Simulation summary

## Al3Mo2Zr3B (P-62m, #189)
r²SCAN results
mass per unit volume: 6.17 g/cc
decomposition energy ΔEd (compound minus competing phases): 313 meV/atom
cohesive energy per atom: 5.26 eV atom⁻¹
N(EF): 0.83 per eV per atom

## Ca3LaPd4N4 (P4/mmm)
r2SCAN+rVV10 results
ΔHf: -0.7 eV atom⁻¹

## TaHgS2 (P-6m2, #187)
r2SCAN, from the optical spectrum results
Drude plasma energy ħω_p: 3.22 eV

## AlPdMg (Cmcm, #63)
r²SCAN results
mean atomic volume: 17 A^3/atom

## AuKTe (Cmcm, #63)
r2SCAN+rVV10 results
ΔHf: -0.7 eV atom⁻¹

## RhTe (P63/mmc), compare: structure
RPBE results
volume calculated with the RPBE functional: 20.77 A^3/atom
ΔEf (RPBE): -0.260 eV atom⁻¹
observed: volume = 19.51 Å³/atom (diffraction)

## PaO5I (P21, #4)
r²SCAN results
magnetic moment: 0.0 μB per atom

## Ba2ZnTeO6 (R-3m)
r²SCAN results
mean atomic volume: 14 A^3/atom